{"compound": "SiO₂", "space_group": "I4₁/amd", "system": "initial structure: I41/amd", "observed": "SiO2 (quartz, P3121): band gap = 9.0 eV (approximate)", "method": "RS-DDH", "computed VBM–CBM gap [eV]": 10.89}
{"compound": "alpha-WO₃", "space_group": "P4/nmm", "observed": "WO3 (phase not stated): band gap = 2.8 eV (orthorhombic)", "method": "DFT (PBEsol)", "computed VBM–CBM gap [eV]": 0.53}
{"compound": "stannite Cu2HgSiTe4", "space_group": "I-42m", "system": "at 2 GPa", "method": "HSE06 hybrid DFT", "computed VBM–CBM gap [eV]": 0.93}
{"compound": "zirconium chromium germanide (ZrCr₆Ge₆)", "space_group": "P6/mmm", "system": "under uniaxial strain of -2.25% in the [0001] direction", "method": "DFT (PBEsol)", "computed VBM–CBM gap [eV]": 0.00}
{"compound": "intermetallic Y₂Ni₂Zn", "space_group": "Immm", "method": "DFT-LDA", "computed VBM–CBM gap [eV]": 0.00}
{"compound": "intermetallic Cr₂Ir₃Pt₃", "space_group": "Fmmm", "system": "with the lattice vectors of Cr₂Co₃Ir₃", "method": "r2SCAN meta-GGA", "computed VBM–CBM gap [eV]": 0.00}
{"compound": "HfAu5", "space_group": "Cmmm", "system": "on the lattice of HfRh5", "method": "HSE06 hybrid DFT", "computed VBM–CBM gap [eV]": 0.00}
{"compound": "LaAg₂GeSb", "space_group": "P4/nmm", "method": "DFT (PBEsol)", "computed VBM–CBM gap [eV]": 0.00}
{"compound": "calcium strontium zirconium oxide (CaSrZr₂O₆)", "space_group": "I4̄2m", "system": "pressure: 4 GPa", "method": "DD-r²SCANH", "computed VBM–CBM gap [eV]": 6.23}
{"compound": "SeO₃", "space_group": "Ama2", "method": "r²SCAN+D3(BJ)", "computed VBM–CBM gap [eV]": 2.49}
{"compound": "HfZrIr6B", "space_group": "F-43m", "method": "BEEF-vdW", "computed VBM–CBM gap [eV]": 0.00}
{"compound": "intermetallic Mn₃Zn₁₁", "space_group": "Immm", "system": "-3% biaxial strain in (001), no Poisson relaxation", "method": "optPBE-vdW", "computed VBM–CBM gap [eV]": 0.00}
{"compound": "scandium indium gallium oxide (Sc₂InGaO₆)", "space_group": "R3", "system": "under uniaxial strain of +1.5% in the [112̄0] direction", "method": "HSE06 hybrid DFT", "computed VBM–CBM gap [eV]": 4.83}
{"compound": "VSb₃S₈", "space_group": "R3̄m", "method": "PBEsol+DMFT", "computed VBM–CBM gap [eV]": 0.00}
{"compound": "MgZn5Se6", "space_group": "P3m1", "system": "on the lattice of MgZn5S6", "method": "PBE0@PBE", "computed VBM–CBM gap [eV]": 3.94}
{"compound": "barium zinc oxide (Ba₂ZnO₃)", "space_group": "Immm", "method": "DSH", "computed VBM–CBM gap [eV]": 3.23}
{"compound": "Ga2Te5", "space_group": "I4/m", "system": "+1.12% shear strain between [001] and [100]", "observed": "Ga2Te5 (I4/m): smallest direct gap = 1.36 eV (film, optical absorption corrected for scattering)", "method": "RS-DDH", "computed VBM–CBM gap [eV]": 1.43}
{"compound": "C₇H₆Bi₂", "space_group": "P2₁", "method": "r²SCAN+rVV10", "computed VBM–CBM gap [eV]": 1.36}
{"compound": "PbCd2S3", "space_group": "P3m1", "method": "N12", "computed VBM–CBM gap [eV]": 1.46}
{"compound": "potassium thallium arsenide (K₂TlAs)", "space_group": "Amm2", "method": "v2-sregTM", "computed VBM–CBM gap [eV]": 0.00}
{"compound": "Y₄AsSb₂Se", "space_group": "Imma", "system": "Imma configuration, 46% heteroatomic pairs", "method": "HSE06 hybrid DFT", "computed VBM–CBM gap [eV]": 0.00}
{"compound": "double perovskite Sc₂MnNiO₆", "method": "N12", "computed VBM–CBM gap [eV]": 0.38}
{"compound": "Cu2Sb-type MnAlGe", "space_group": "P4/nmm", "system": "under uniaxial strain of +1% in the [100] direction", "observed": "unstrained MnAlGe (P4/nmm): band gap = 0 eV (metallic, no gap)", "method": "HSE06 hybrid DFT", "computed VBM–CBM gap [eV]": 0.00}
{"compound": "Cd₅ZnSe₅Te", "space_group": "P3", "method": "HSE06 hybrid DFT", "computed VBM–CBM gap [eV]": 1.52}